Computed values

| compound | symmetry | case | method | remark | result | observed |
|---|---|---|---|---|---|---|
| 15R-silicon carbide | - | +1% uniaxial strain along [0001] | Vashishta (force field) | - | average volume per atom 10.4 A^3/atom | unstrained SiC (P3m1): volume = 10.34 Å³/atom (diffraction) |
| AuSbS$_{2}$ | P3m1, No. 156 | at 2 GPa | PW91 | - | average volume per atom 25.7 A^3/atom | - |
| TaNi3 | Pmmn | -2.4% uniaxial strain along [010] | PBE | - | distance from Ni to its farthest first-shell neighbor 2.705 Å; mean transverse normal strain 0.661 % | - |
| ReVS₂Se₂ | P3m1, #156 | - | PBE+D3(BJ) | - | formation energy from the elements -0.57 eV/atom | - |
| ordered Sn$_{0.2}$Si$_{0.3}$Ge$_{0.5}$ | R3m, No. 160 | -2.25% biaxial strain in the (11-20) plane | PET-OMat-S (machine-learned potential) | - | ΔE vs. the undeformed cell 10.14 meV atom⁻¹; average in-plane stress (σ$_{xx}$ + σ$_{yy}$)/2 (tensile > 0) -2.947 GPa | - |
| AgCuNiSn | F$\bar{4}$3m, No. 216 | - | WC | - | average volume per atom 14.9 A^3/atom | - |
| ordered In$_{0.5}$Ga$_{0.5}$S | I222, No. 23 | - | MACE-MPA-0 (machine-learned potential) | - | average volume per atom 24.3 A^3/atom | - |
| RbNaHI | P4mm, No. 99 | - | PBE | doubtful | harmonic average of the effective mass of holes over crystal directions 2.047 m_0 | - |
| TaVO$_{5}$ | P2$_{1}$/m, No. 11 | -2% biaxial strain in the (100) plane | PBE | - | ΔE vs. the undeformed cell 12.67 meV atom⁻¹; average in-plane stress (σ$_{xx}$ + σ$_{yy}$)/2 (tensile > 0) -7.296 GPa | - |
| Ta$_{2}$NbWMo$_{2}$ | Cmm2, No. 35 | +1% biaxial strain in the (100) plane, other dimensions held | PBEsol | - | theoretical E$_{g}$ 0.00 eV | - |
| Rb$_{2}$SeCl$_{3}$I$_{3}$ | R3m, No. 160 | at 4 GPa | SevenNet-0 (machine-learned potential) | - | average volume per atom 30.0 A^3/atom | - |
| LiGaSe2 | P-4m2 | Pm order with 67% unlike pairs | revPBE+D3(BJ) | - | average volume per atom 22.1 A^3/atom | LiGaSe2 (Pna21): volume = 22.98 Å³/atom (diffraction) |